Simulation summary

At the DFT-r2SCAN level, Al2PtSr (#11) (in the unit cell of SrFeAl2) shows an average nearest-neighbor distance of 2.697 Å and an average of the 6 shortest interatomic distances from the Pt site of 2.541 Å.
Experimentally, BiFeO3 (R3c) has an ordered moment of 3.75 μB (for Fe). At the mBEEF level, β-bismuth ferrite (remark: not the ground state) shows a highest spin moment of any atom of 4.155 μB.
According to DFT-r2SCAN, ordered Ge0.5Sn0.5O2 (#5) has an atomic volume of 18.8 Å³/atom.
According to DFT-r2SCAN, TiTaCu5Pt (Pmm2) has a density of electronic states g(E) within roughly 0.2 eV on either side of the Fermi level of 0.666 states/eV per atom.
According to r2SCAN+D3(BJ)-ATM, NiAs-type titanium monotelluride (pressure: 4.5 GPa) has a density of electronic states g(E) within roughly 0.2 eV on either side of the Fermi level of 0.606 states/eV per atom and a mean magnitude of the group velocity on the Fermi surface of 2.190 10⁵ m/s.
At the rMS-RPBEl level, AuMn2RuSb2 (#115) (+1% uniaxial strain parallel to [110]) shows a density of electronic states g(E) within roughly 0.2 eV on either side of the Fermi level of 0.586 states/eV per atom, a degree of spin polarisation around EF of 17.10 %, a highest spin moment of any atom of 3.966 μB, an energy difference ΔE with respect to the unstrained lattice of 0.418 meV per atom and a longitudinal stress in uniaxial tension (+) or compression (−) of 0.740 GPa.
At the SevenNet-0 (machine-learned potential) level, AlNSmTi2 (#123) shows an atomic volume of 17.4 Å³/atom.
At the rVV10 level, TiSn2NbSe8 (P3m1) shows a density of electronic states g(E) within roughly 0.4 eV on either side of the Fermi level of 0.388 states/eV per atom.
At the DFT-r2SCAN level, Al2CuNSe2 (#119) shows a D_calc of 4.701 g/cm³, an average nearest-neighbor distance of 2.183 Å, an a of 3.595 Å, a c-axis length of 15.82 Å and an average of the 4 shortest interatomic distances from the N site of 2.003 Å.
According to PBEsol+D3(BJ), C10H6Br2CuI4N2 (P-1) (remark: doubtful: it includes the strain energy of another functional's geometry) has a heat of formation of -0.04 eV per atom.
At the optPBE-vdW level, InNbPt (#189) shows a density of electronic states g(E) within roughly 0.2 eV on either side of the Fermi level of 0.785 states/eV per atom.
According to r2SCAN+rVV10, AsLaPt (#109) has a density of electronic states g(E) within roughly 0.2 eV on either side of the Fermi level of 0.414 states/eV per atom.
According to DFT-r2SCAN, ordered Ge0.75Si0.25 (#44) has a calculated bandgap energy of 0.41 eV.
At the sX-LDA level, HfMo2S8 (#164) shows a calculated minimum direct energy gap of 0.939 eV and a harmonic average of the effective mass of holes over crystal directions of 0.779 m_0.
According to BLYP+SOC, IrMn (P4/mmm) (+3.6% shear strain between [110] and [001]) has a magnetic moment per atom of 0.00 μB per atom.
Experiment gives Pt3V (Pm-3m) a volume of 14.59 Å³/atom (diffraction). At the DFT-HSE06 level, L12 Pt3V shows an atomic volume of 14.9 Å³/atom.
At the DFT-PBEsol level, Ni9Sn2Zn (#123) shows an atomic volume of 11.9 Å³/atom.
At the DFT-HSE06 level, Co2CrGaO6 (R3) (-1.6% biaxial strain in the (0001) plane) shows an onset of the high-absorption region (α ≥ 10/μm) of 2.905 eV, a reflectivity at 589 nm of 30.63 %, a refractive index at 589 nm of 3.478, a k at 589 nm of 0.000, a refractive index at 193 nm of 1.989 and a k at 193 nm of 1.282.
Measurements on unstrained ZnTe (F-43m) find a volume of 28.22 Å³/atom (diffraction). According to PET-OMat-S (machine-learned potential), ZnTe (P63mc) (-1% biaxial strain in the (0001) plane) has an atomic volume of 29.1 Å³/atom.
Experimentally, C26H16 (P-1) has a = 6.292, b = 7.673, c = 16.424 Å (single crystal, 123 K, single-crystal X-ray diffraction, on the paper's own axes). At the r2SCAN+D3(BJ) level, C26H16 (#2) (pressure: 0.5 GPa) shows an a of 6.461 Å, a unit cell dimension b of 7.007 Å, a c-axis length of 15.92 Å, a D_calc of 1.531 g/cm³, an average nearest-neighbor distance of 1.158 Å and a shortest C–neighbor distance in the first coordination shell of 1.082 Å.
Experiment gives C6N6O3 (P21) a = 6.093, b = 7.504, c = 9.297 Å (293 K, on the paper's own axes). At the r2SCAN+D3(BJ) level, C6N6O3 (#4) (pressure: 6 GPa) shows an a of 4.997 Å, a unit cell dimension b of 7.617 Å, a c-axis length of 8.260 Å, a D_calc of 2.213 g/cm³, an average nearest-neighbor distance of 1.253 Å and a shortest N–neighbor distance in the first coordination shell of 1.149 Å.
According to DFT (LDA), CaV2O6 (C2/m) (-1.5% uniaxial strain along [010]) (remark: doubtful) has a conduction-band effective mass of 4.50 m_0.
At the r2SCAN+D3(BJ) level, C2H6Br2SSe (#14) (pressure: 1.5 GPa) shows a lowest optical-branch frequency at the BZ center (negative for an imaginary mode) of 21.39 1/cm.
At the DFT-PBEsol level, O6RuSrTe (#149) (-2.25% (0001) biaxial strain) shows a magnetic moment per atom of 0.22 μB per atom.